Simulation summary

Formula; Symmetry; Case; Functional; Remark; Result; measured
orthorhombic Ba4BiI5(100) surface; Immm, No. 71; thickness t = 7.7 Å; BEEF-vdW; -; work function φ 3.4 eV; -
tetragonal ordered FeSi0.5Ge0.5; P4/mmm, No. 123; -; rMS-RPBEl; doubtful; average DOS within approximately ±0.4 eV of the Fermi level 0.296 states/eV per atom; -
BaCu2Se2; P-3m1; -; GGA-PBEsol; -; calculated Eg 0.5 eV; BaCu2Se2 (Pnma): band gap 1.8 eV (powder, 295 K, diffuse reflectance)
Sc2NbSi2; P4/mbm; (101) surface, 13.0 Å film; r²SCAN; -; calculated Eg 0.0 eV; -
tetragonal MgYPd5P2; P4/mmm, No. 123; point defect O_i×, pure-element reservoirs, 36-atom supercell; GGA-PBEsol; -; defect formation energy -0.5 eV; -
MoNi2Al; P4/mmm; -; WC; without LO-TO splitting; highest Γ-point phonon frequency 336 cm-1; -
HfRuGe; Cc; Bi substituting for Ge (next to 3 Hf and 6 Ru), 1 in 12; r²SCAN; -; "cell length a 10.14 Å; b 11.63 Å; lattice parameter c 6.760 Å; mean dopant–neighbour distance over the 9 closest atoms 2.798 Å; per-atom volume change ΔV/V0 2.090 %"; -
cubic V6RhCo; Pm-3, No. 200; point defect Ni_Co, 1/4 substitution; GGA-PBEsol; -; energy of substitution 0.1 eV; -